Simulation summary

- wurtzite cadmium selenide in P6₃mc, +3% uniaxial strain along [0001], other dimensions held: MACE-MPA-0 (machine-learned potential) (remark: without LO-TO splitting) top zone-centre optical mode 155 1/cm
- zinc-blende GaAs in F-43m, -3% uniaxial strain along [001]: MACE-MPA-0 (machine-learned potential) (remark: without LO-TO splitting) top zone-centre optical mode 251 1/cm; vs observed: unstrained GaAs (F-43m): highest zone-centre phonon = 267.5 cm⁻¹ (zone-centre TO phonon)
- ZrSiN2O in Cc: MACE-MPA-0 (machine-learned potential) (remark: without LO-TO splitting) top zone-centre optical mode 833 1/cm
- CsLaCl4 in R-3m, at 1.5 GPa: SevenNet-0 (machine-learned potential) (remark: without LO-TO splitting) top zone-centre optical mode 229 1/cm
- LaAl₄ in I4/mmm: PET-OMat-S (machine-learned potential) (remark: without LO-TO splitting) top zone-centre optical mode 364 1/cm
- chalcopyrite zinc tin phosphide: PET-MAD-S 1.6 (machine-learned potential) (remark: without LO-TO splitting) top zone-centre optical mode 340 1/cm
- AlPd6Au in P4/mmm: SevenNet-0 (machine-learned potential) (remark: without LO-TO splitting) top zone-centre optical mode 189 1/cm
- YScGa₂O₆ in R3: MACE-MPA-0 (machine-learned potential) (remark: without LO-TO splitting) top zone-centre optical mode 635 1/cm
- ZrMo₃S₈ in Pmm2: GFN1-xTB (tight binding) (remark: doubtful: it relaxed to a cell whose proportions differ from the given one's by over 8%; without LO-TO splitting) top zone-centre optical mode 384 1/cm
- dhcp palladium in P6₃/mmc: PET-OMat-S (machine-learned potential) (remark: without LO-TO splitting) top zone-centre optical mode 209 1/cm
- B2 CoGa in Pm-3m: PBE (remark: without LO-TO splitting) top zone-centre optical mode 230 1/cm
- BaCa₂PbS in P4/mmm: PBE (remark: without LO-TO splitting) top zone-centre optical mode 302 1/cm
- CrPtS₄ in P2/m: rVV10 (remark: without LO-TO splitting) top zone-centre optical mode 317 1/cm
- ThCr2Si2-type YIr₂Si₂: r2SCAN (remark: without LO-TO splitting) top zone-centre optical mode 485 1/cm
- ZnSnO₃ (zinc metastannate) in Pca2₁: MACE-MPA-0 (machine-learned potential) (remark: without LO-TO splitting) top zone-centre optical mode 647 1/cm
- TaAg in P4/nmm, on the lattice of ZrAg: r2SCAN (remark: without LO-TO splitting) top zone-centre optical mode 140 1/cm
- AgPb in Pm-3m: MACE-MPA-0 (machine-learned potential) (remark: without LO-TO splitting) top zone-centre optical mode 64 1/cm
- ZrNbN₂ in P-6m2, -1% biaxial strain in the (0001) plane: MACE-MPA-0 (machine-learned potential) (remark: without LO-TO splitting) top zone-centre optical mode 615 1/cm
- wurtzite MgO in P63mc, +1.5% biaxial strain in the (11-20) plane: rigid-ion Morse (force field) (remark: without LO-TO splitting) top zone-centre optical mode 607 1/cm; vs observed: unstrained MgO (rocksalt, Fm-3m): highest zone-centre phonon = 401 cm⁻¹ (powder, IR absorption)
- MgCd₂Sn₃O₆ in P3m1: MACE-MPA-0 (machine-learned potential) (remark: without LO-TO splitting) top zone-centre optical mode 447 1/cm
- NaNbS₂ in P6₃/mmc, -0.75% biaxial strain in the (0001) plane: PET-MAD-S 1.6 (machine-learned potential) (remark: without LO-TO splitting) top zone-centre optical mode 401 1/cm
- HfGeO₄ (hafnium germanate) in P-42₁m: MACE-MPA-0 (machine-learned potential) (remark: without LO-TO splitting) top zone-centre optical mode 780 1/cm
- SnHfO4 in Cmmm: PBE (remark: doubtful; without LO-TO splitting) top zone-centre optical mode 738 1/cm
- KNbH₃ in Pm-3m, -1% biaxial strain in the (111) plane: PET-OMAD-S (machine-learned potential) (remark: without LO-TO splitting) top zone-centre optical mode 1385 1/cm